DFT results

When Y2Rh3PdIn2 (P3m1) is calculated with r²SCAN+SOC, the mean density of states in a window of roughly ±0.4 eV centred on E_F is 0.582 states/eV per atom.
We ran HSE06 on neutral v_Pt (site 2 of 5) in tetragonal WRhPt14 (P4/mmm) (32-atom supercell, referenced to the pure elements) (remark: doubtful: it includes the strain energy of another functional's geometry) and found that its E_form is 1.20 eV.
We ran LDA+SOC on hexagonal ScFe6Ge6 (P6/mmm) (remark: not the ground state) and found that its mean density of states in a window of roughly ±0.4 eV centred on E_F is 1.032 states/eV per atom, its highest spin moment of any atom is 1.324 μB and its maximum on-site orbital magnetic moment (absolute value) is 0.056 μB. Experimentally, ScFe6Ge6 (P6/mmm) has an ordered moment of 1.52 μB (for Fe, 2 K, powder neutron diffraction).
When a (111) film of Nb (about 11 Å thick) is calculated with HSE06, the mean density of states in a window of roughly ±0.2 eV centred on E_F is 0.544 states/eV per atom.
When Sn_In in B1 indium arsenide (substituted fraction x = 1/16) is calculated with PBEsol (remark: doubtful), the substitution energy E_sub is -0.24 eV.
We ran Hartree-Fock on hexagonal FrCsMn2Br6 (P-6m2) (remark: not the ground state) and found that its computed E_gap is 11.84 eV.
When neutral v_Ti (8-fold site) in tetragonal Ti2Ge (P4/nmm) (24-atom cell, Ti-rich growth conditions) is calculated with LDA (remark: doubtful: it includes the strain energy of another functional's geometry), the E_form is 2.13 eV.
When Cu substituting for Mg in MgTi3C (Pm-3m) (1 in 7) is calculated with r²SCAN+SOC (remark: doubtful: it includes the strain energy of another functional's geometry), the substitution energy E_sub is -0.14 eV.
When the (11-20) surface plane of rhombohedral ZrTa2WC4 (R3m) (film thickness 7.9 Å) is calculated with HSE06 (remark: doubtful: the k-mesh, or the interpolation on it, may be too coarse), the E_vac − E_F is 3.66 eV.
We ran WC on I_Se in monoclinic Ag2CdSnS2Se2 (C2) (substituted fraction x = 1/8) and found that its computed occupied-unoccupied gap is 0.000 eV.
When Rh_Pt in tetragonal PtNi3CuAl3 (P4mm) (substituted fraction x = 1/4) is calculated with HSE06, the mean density of states in a window of roughly ±0.4 eV centred on E_F is 0.295 states/eV per atom.
When Sr2CeIrO6 (P21/c) is calculated with PBEsol, the unit-cell parameter a is 5.789 Å, the b lattice parameter is 5.843 Å, the cell length c is 9.991 Å, the mass density is 7.223 g cm⁻³, the mean distance to the closest neighbouring atom is 2.123 Å and the lattice parameter β (conventional cell) is 124.8 deg. When it is measured, a = 5.834, b = 5.844 Å (powder, 295 K, X-ray Rietveld, on the paper's own axes).
We ran PET-MAD-S 1.6 (machine-learned potential) on orthorhombic BeGeN2 (Pna21) and found that its heat of formation is -0.79 eV per atom.
We ran HSE06 on Sb_Cd (site 1 of 3) in trigonal Cd3HgSe3Te (P3m1) (dopant: Sb, 8.33%) and found that its computed widest DOS gap near the Fermi level E_F is 0.611 eV and its computed occupied-unoccupied gap is 0.000 eV.
When Hf_In in indium vanadate-V (substituted fraction x = 1/4) is calculated with HSE06 (remark: doubtful), the computed widest DOS gap near the Fermi level E_F is 1.653 eV.
When the (010) surface plane of monoclinic In3BiSe (P21/m) (film thickness 8.9 Å) is calculated with HISS+SOC (remark: doubtful: it includes the strain energy of another functional's geometry), the surface formation energy is 0.24 J m⁻².
We ran HLE16 on Bi_Se (site 6 of 6) in triclinic InSe3 (P1) (dopant: Bi, 2.78%) and found that its net spin magnetization integrated over the cell is 0.999 μB and its highest spin moment of any atom is 0.511 μB.
We ran r²SCAN on the (100) surface of RuCoNi (C2/m) (5.2 Å film) and found that its mean density of states in a window of roughly ±0.2 eV centred on E_F is 1.145 states/eV per atom, its spin polarisation in the vicinity of the Fermi level is -21.95 % and its highest spin moment of any atom is 2.066 μB.
When Pd_Nb in fergusonite yttrium niobate (substituted fraction x = 1/8) is calculated with DD-RSH-CAM, the computed occupied-unoccupied gap is 2.615 eV, the net spin magnetization integrated over the cell is 1 μB and the highest spin moment of any atom is 0.262 μB.
When Bi substituting for Ge in Ni5GeSi (P4/mmm) (1 in 4) is calculated with optB88-vdW, the mean density of states in a window of roughly ±0.4 eV centred on E_F is 0.405 states/eV per atom.
We ran LDA on cubic Ti7GaN2 (Fm-3m) (remark: doubtful: the average over energy may be far from the value at the Fermi level itself, and can even change the other way) and found that its mean density of states in a window of roughly ±0.4 eV centred on E_F is 0.908 states/eV per atom.
When monoclinic Ba2CaGa2P4 (C2/m) is calculated with PET-OMat-S+D3(BJ) (machine-learned potential), the Voigt–Reuss–Hill shear modulus is 28.75 GPa, the Young's modulus (Voigt–Reuss–Hill average) is 72.17 GPa, the maximum zone-centre vibrational frequency of the computational cell is 340.6 1/cm, the Hill-averaged Poisson ratio is 0.255, the longitudinal wave velocity of the polycrystalline aggregate is 4.469 km s⁻¹ and the polycrystalline transverse sound velocity is 2.562 km s⁻¹.
We ran LDA on Ge_Al (next to 6 Al, 2 Nb, 2 Ti and 2 W) in tetragonal TiNbWAl5 (P4/mmm) (substituted fraction x = 1/20) (remark: doubtful: it includes the strain energy of another functional's geometry) and found that its substitution energy E_sub is 0.42 eV.
We ran TM on the (10-10) surface plane of trigonal TiNi2Si6 (P-3m1) (film thickness 6.4 Å) and found that its mean density of states in a window of roughly ±0.2 eV centred on E_F is 0.555 states/eV per atom.